Computed values

Tl2TeO2F4 in C2/m was studied in HSE06+D3, where its V/N equals 19 Å3/atom. Within r²SCAN, W3Mo in Fm-3m is found to have a V/N of 16 Å3/atom. Within r²SCAN+rVV10, rock salt calcia in Fm-3m is found to have a V/N of 14 Å3/atom. When it is measured, the volume is 13.95 Å³/atom (298 K, diffraction). MgZnTe2 in P3m1 was studied in HSE06, where its V/N equals 31 Å3/atom. Within r²SCAN+rVV10, Pb23TiSn8Te32 in Cm is found to have a V/N of 33 Å3/atom. Na4CuO3 in Cc was studied in HSE06, where its V/N equals 15 Å3/atom. Within r²SCAN, SrGa2Sb2 in R-3m is found to have a V/N of 30 Å3/atom. Ti4TlAlC2 in P-6m2 was studied in r²SCAN, where its V/N equals 15 Å3/atom. Within r²SCAN, Y3Se4 in I4/mmm is found to have a V/N of 27 Å3/atom. Within HSEsol, Sr3Ga2O6 in R-3c is found to have a V/N of 16 Å3/atom. Ni3Rh2 in Immm was studied in r²SCAN, where its V/N equals 12 Å3/atom. Within PBE0, CaHf(BO3)2 in R-3 is found to have a V/N of 11 Å3/atom. Within r²SCAN, YAl3N4 in Cm is found to have a V/N of 12 Å3/atom. Within r²SCAN, Sc35InSb18P18 in P3m1 is found to have a V/N of 22 Å3/atom. MgIn2N2 in R-3m was studied in r²SCAN, where its V/N equals 15 Å3/atom. MnCo7 in Fm-3m was studied in r²SCAN, where its V/N equals 11 Å3/atom. Within r²SCAN+U, La11V12O36 in P1 is found to have a V/N of 12 Å3/atom. Within r²SCAN+rVV10, InSbSe in Pnma is found to have a V/N of 30 Å3/atom. Within r²SCAN+rVV10, SmAg3Se3 in R-3 is found to have a V/N of 24 Å3/atom. Within r²SCAN, HfTi2AlN in Cmcm is found to have a V/N of 15 Å3/atom. Within r²SCAN+rVV10, In32As24P8Cl in Imm2 (NM calculation) is found to have a V/N of 27 Å3/atom. Ruddlesden–Popper Sr3Zr2O7 in Cmc21 was studied in HSE06, where its V/N equals 15 Å3/atom. SrSn3Se4 in Pm was studied in r²SCAN, where its V/N equals 29 Å3/atom. NiGa2Se4 in P-3m1 was studied in r²SCAN+rVV10, where its V/N equals 23 Å3/atom.